DFT results

WGeSi (Fdd2)
functional: DFT-PBEsol
longitudinal sound velocity vl (polycrystalline): 5.557 km s⁻¹
polycrystalline transverse sound velocity: 3.015 km s⁻¹
Debye temperature from elastic constants: 414.3 K

scandium oxyorthosilicate (I41/amd)
functional: evGW@r2SCAN
calculated band-gap energy: 6.52 eV

ordered In0.625Ga0.375As (R3m)
functional: DFT-r2SCAN
formation energy per atom: -0.39 eV per atom

Pd2Hf (P6/mmm)
functional: DFT-r2SCAN
atomic volume: 16.9 Å^3/atom

NiAl3 (C2/m), +2% uniaxial strain along [100], other dimensions held
functional: DFT (LDA)
density of states N(E) averaged over approximately EF ± 0.2 eV: 0.474 states/eV per atom
average electron speed at the Fermi level: 6.793 10⁵ m/s

GaNbF6 (P312), -0.8% biaxial strain in the (0001) plane
functional: DFT-PBEsol
remark: without LO-TO splitting
top zone-centre optical mode: 650 cm^-1

CsMgSb (P4/nmm)
functional: evGW0@r2SCAN
calculated band-gap energy: 1.74 eV

Si6CSn2Ge3 (C2), -0.8% biaxial strain in the (001) plane
functional: DFT-PBEsol
remark: without LO-TO splitting
top zone-centre optical mode: 680 cm^-1

CdBeSi2P4 (I-4)
functional: DFT-HSE06
calculated smallest direct gap: 2.081 eV
hole effective mass (harmonic mean over directions): 0.322 m₀

ordered Zr0.75Ti0.25O2 (P-43m), +1.6% biaxial strain in the (001) plane
functional: DFT-PBEsol
atomic volume: 11.0 Å^3/atom

1T-niobium ditelluride (P-3m1), -1.5% uniaxial strain along [1-100]
functional: BEEF-vdW
atomic volume: 28.1 Å^3/atom
expt.: unstrained NbTe2 (C2/m): volume = 26.20 Å³/atom (diffraction)

Al3MoSc2 (R-3m)
functional: DFT (LDA)
density of states N(E) averaged over approximately EF ± 0.2 eV: 0.806 states/eV per atom